At the revPBE level, C15 HfV₂ shows an isotropic shear modulus of 7.40 GPa, an isotropic Young's modulus of 21.8 GPa, an isotropic Poisson's ratio of 0.472, an elastic constant C11 of 138 GPa, an elastic constant C12 of 124 GPa and an elastic constant C13 of 124 GPa. As measured, it has a Poisson's ratio of 0.37 (300 K, ultrasonic), a C11 of 128 GPa (Laves C15, 200 K) and a C12 of 102 GPa (Laves C15, 200 K).
At the revPBE+D3 level, LaAuSb2 (P4/nmm) shows an isotropic shear modulus of 36.3 GPa, an isotropic Young's modulus of 94.1 GPa, an isotropic Poisson's ratio of 0.296, an elastic constant C11 of 126 GPa, an elastic constant C12 of 57.7 GPa and an elastic constant C13 of 59.7 GPa.
According to BEEF-vdW, C15 MgCu₂ has an isotropic shear modulus of 34.4 GPa, an isotropic Young's modulus of 90.7 GPa, an isotropic Poisson's ratio of 0.318, an elastic constant C11 of 117 GPa, an elastic constant C12 of 66.2 GPa and an elastic constant C13 of 66.2 GPa. Experiment gives it a shear modulus of 36 GPa (Voigt average from measured stiffnesses), a C11 of 125 GPa and a C12 of 71.7 GPa.
According to r2SCAN meta-GGA, body-centered cubic Rb has an isotropic shear modulus of 0.939 GPa, an isotropic Young's modulus of 2.52 GPa, an isotropic Poisson's ratio of 0.342, an elastic constant C11 of 3.1 GPa, an elastic constant C12 of 2.4 GPa and an elastic constant C13 of 2.4 GPa. Experimentally, Rb (Im-3m) has a shear modulus of 0.91 GPa (bcc, 298 K, annealed), a Young's modulus of 2.3 GPa, a Poisson's ratio of 0.352 (Voigt-Reuss-Hill average of measured elastic constants), a C11 of 2.96 GPa (single crystal, 298 K) and a C12 of 2.44 GPa (bcc).
At the r2SCAN+rVV10 level, α-GeTe (#160) shows an isotropic shear modulus of 28.6 GPa, an isotropic Young's modulus of 68.2 GPa, an isotropic Poisson's ratio of 0.193, an elastic constant C11 of 101 GPa, an elastic constant C12 of 19.3 GPa and an elastic constant C13 of 20.7 GPa. Experiment gives GeTe (R3m) a shear modulus of 20 GPa (resonant ultrasound spectroscopy at room temperature), a Young's modulus of 50.9 GPa (resonant ultrasound spectroscopy at room temperature) and a Poisson's ratio of 0.27 (resonant ultrasound spectroscopy at room temperature).
According to BLYP, D03-ordered Fe₃Al has an isotropic shear modulus of 56.0 GPa and an isotropic Young's modulus of 150 GPa. Experimentally, it has a Young's modulus of 141 GPa.
According to vdW-DF2, body-centered cubic K has an isotropic shear modulus of 1.17 GPa, an isotropic Young's modulus of 3.19 GPa, an isotropic Poisson's ratio of 0.367, an elastic constant C11 of 4.4 GPa, an elastic constant C12 of 3.8 GPa and an elastic constant C13 of 3.8 GPa. Experimentally, it has a shear modulus of 1.3 GPa (bcc), a Young's modulus of 3.52 GPa, a Poisson's ratio of 0.35 (bcc, polycrystal, derived from measured elastic moduli), a C11 of 3.7 GPa (300 K) and a C12 of 3.15 GPa (single crystal).
At the vdW-DF3-opt2 level, Li (#229) shows an isotropic shear modulus of 4.40 GPa, an isotropic Young's modulus of 12.0 GPa, an isotropic Poisson's ratio of 0.358, an elastic constant C11 of 15.0 GPa, an elastic constant C12 of 13.6 GPa and an elastic constant C13 of 13.6 GPa. As measured, it has a shear modulus of 4 GPa (298 K, Hill average of elastic constants measured by nanoindentation), a Young's modulus of 11.7 GPa (bcc), a Poisson's ratio of 0.362, a C11 of 13.42 GPa (bcc, single crystal, 298 K) and a C12 of 11.4 GPa (single crystal, 298 K, adiabatic).